Calculated properties

Experiment gives ThCl4 (I41/amd) a volume of 26.98 Å³/atom (diffraction). ThCl<sub>4</sub> (No. 88) was studied in r2SCAN meta-GGA, where its volume per atom equals 27 Å^3/atom.

Within r2SCAN meta-GGA, Dy3MgBi4 (R3m) (remark: 4f moments left out) is found to have a magnetic moment per atom of 0.0 μB/atom.

Within a learned potential, on a structure that the potential relaxed and DFT didn't, Sr2FeAsO6 (P4/mbm) is found to have a MLIP-relaxed volume (no DFT relaxation) of 11.35 Å^3/atom, a ΔE<sub>f</sub> with both energy and relaxation from an ML potential instead of DFT of -2.354 eV/atom and a MLIP energy above competing phases (MLIP-relaxed structure, no DFT relaxation) of 148 meV per atom.

Within r2SCAN+U, MnFeF6 (C2) is found to have a magnetic moment per atom of 0.0 μB/atom.

Within r2SCAN+rVV10, CsNi<sub>2</sub>Se<sub>3</sub> (No. 166) is found to have a crystallographic density D<sub>x</sub> of 5.42 g/cm³, an energy relative to competing phases of 7 meV per atom and an atomisation energy per atom of 3.78 eV/atom.

MnCr<sub>2</sub>I<sub>6</sub> (No. 58) was studied in r2SCAN+U+rVV10, where its crystallographic density D<sub>x</sub> equals 5.03 g/cm³ and its energy relative to competing phases equals 48 meV per atom.

As measured, ZrAs (P63/mmc) has a band gap of 0 eV (metallic, no gap). TiP-type ZrAs (No. 194) was studied in HSE06 hybrid DFT, where its computed band-gap energy equals 0.0 eV.

BaNb<sub>6</sub>S<sub>8</sub> (No. 148) was studied in DFT (PBE), where its crystallographic density D<sub>x</sub> equals 5.05 g/cm³, its energy relative to competing phases equals 98 meV per atom, its atomisation energy per atom equals 5.68 eV/atom and its electronic density of states at the Fermi level N(E<sub>F</sub>) equals 0.70 per eV per atom.

CrIClF (No. 70) was studied in r2SCAN+U, where its largest site-resolved magnetic moment equals 2.48 Bohr magnetons, its volume magnetization μ<sub>0M</sub> equals 0.00 T and its magnetic energy difference ΔE = E<sub>other</sub> − E<sub>FM</sub> (lowest-energy other order) equals -13 meV per magnetic atom.

Mg<sub>2</sub>P<sub>2</sub>O<sub>7</sub>·3H<sub>2</sub>O (No. 1) was studied in HSE06 hybrid DFT, where its computed E<sub>g</sub> (direct) equals 7.46 eV.

Within r2SCAN+rVV10, CoRuMoO<sub>6</sub> (No. 102) is found to have a ΔE<sub>f</sub> of -1.6 eV/atom.

SrCoScO<sub>5</sub> (No. 15) was studied in r2SCAN+U, where its ΔE<sub>f</sub> equals -2.2 eV/atom.